{"compound": "cubic WSe₂", "space_group": "Pa3̄, #205", "method": "GFN1-xTB (tight binding)", "B0 [GPa]": 300, "measured": "WSe2 (P63/mmc): bulk modulus 72 GPa"}
{"compound": "cubic AlIr", "space_group": "Pm3̄m, #221", "system": "on the lattice of NiAl", "method": "LDA", "B0 [GPa]": 480}
{"compound": "orthorhombic Ca₃SiSe", "space_group": "Imma, #74", "method": "PBEsol", "B0 [GPa]": 36}
{"compound": "CsCl-type AuLu", "method": "MACE-MPA-0 (machine-learned potential)", "B0 [GPa]": 97}
{"compound": "cubic Zn₂Y", "space_group": "Fd3̄m, #227", "method": "PBEsol", "B0 [GPa]": 78}
{"compound": "monoclinic HfO2", "space_group": "P21/c", "method": "PET-OMat-S (machine-learned potential)", "B0 [GPa]": 208, "measured": "bulk modulus 195 GPa (X-ray diffraction under pressure)"}
{"compound": "CdCl2", "space_group": "R-3m", "method": "LDA", "B0 [GPa]": 25}
{"compound": "ThVB4", "space_group": "Cmmm", "method": "r2SCAN", "B0 [GPa]": 216}
{"compound": "rhombohedral AgLi₃Nd₂", "space_group": "R3̄m, #166", "method": "MACE-MPA-0 (machine-learned potential)", "B0 [GPa]": 29}
{"compound": "orthorhombic InCuAg₂", "space_group": "Pmn2₁, #31", "method": "PET-OMAD-S (machine-learned potential)", "B0 [GPa]": 102}
{"compound": "Li3AuO", "space_group": "Pm-3m", "method": "PW91", "B0 [GPa]": 52}
{"compound": "rock salt SnS", "method": "PET-MAD-S 1.6 (machine-learned potential)", "B0 [GPa]": 56, "measured": "SnS (Pnma): bulk modulus 36.6 GPa (synchrotron powder XRD under pressure)"}
{"compound": "tetragonal In₂NP", "space_group": "P4̄m2, #115", "method": "PBE", "B0 [GPa]": 82}
{"compound": "WP", "space_group": "I41md", "system": "on the lattice of TaP", "method": "PET-MAD-S 1.6 (machine-learned potential)", "B0 [GPa]": 165}
{"compound": "hexagonal TaB₂", "space_group": "P6₃/mmc, #194", "method": "SevenNet-0 (machine-learned potential)", "B0 [GPa]": 295, "measured": "TaB2 (AlB2-type hexagonal, P6/mmm): bulk modulus 336.3 GPa (powder, equation of state from high-pressure X-ray diffraction)"}
{"compound": "hexagonal Li₃As", "space_group": "P6/mmm, #191", "method": "PET-OMAD-S+D3(BJ) (machine-learned potential)", "B0 [GPa]": 28}
{"compound": "AgGaTe2", "space_group": "I-42d", "method": "PBEsol", "B0 [GPa]": 49, "measured": "bulk modulus 41.2 GPa (by x-ray diffraction under pressure, on a powder)"}
{"compound": "Ni8CN", "space_group": "Fm-3m", "method": "MACE-MPA-0 (machine-learned potential)", "B0 [GPa]": 211}
{"compound": "tetragonal SnSi₇", "space_group": "P4̄m2, #115", "system": "on the lattice of GeSi7", "method": "PBEsol", "B0 [GPa]": 104}
{"compound": "hexagonal V₃Al₃N₈", "space_group": "P6̄, #174", "method": "PET-OMat-S (machine-learned potential)", "B0 [GPa]": 163}
{"compound": "orthorhombic TiZrSr₂O₆", "space_group": "Amm2, #38", "method": "rigid-ion Morse (force field)", "remark": "doubtful", "B0 [GPa]": 175}
{"compound": "rhombohedral AlIn₄N₅", "space_group": "R3̄m, #166", "method": "MACE-MPA-0 (machine-learned potential)", "B0 [GPa]": 187}
{"compound": "cubic ZrBaO₃", "space_group": "Pm3̄m, #221", "system": "started as Pm-3m", "method": "PBEsol", "B0 [GPa]": 163}
{"compound": "monoclinic Zn₂CaO₃", "space_group": "C2, #5", "method": "rigid-ion Morse (force field)", "B0 [GPa]": 116}